DFT results

PBEsol+SOC run on CaCoOS (space group Cmc21, No. 36) finished: maximum atom-resolved spin moment = 2.052 μ_B, maximum absolute local orbital moment = 0.127 μ_B [experiment: CaCoOS (P63mc): ordered moment 2.72 μB (for Co, 8 K, neutron powder diffraction)]
HSE06 run on LuInB2O6 (space group R-3, No. 148), on the lattice of LuGaB2O6 finished: calculated electronic band gap = 6.55 eV
OFR2 run on In3GaP2Sb2 (space group Cm, No. 8) finished: volume = 28.2 Å^3/atom
DD-RSH-CAM run on CaAlGa3O7 (space group P1), +2% uniaxial strain along [010], other dimensions held finished: calculated direct gap Eg,dir = 6.845 eV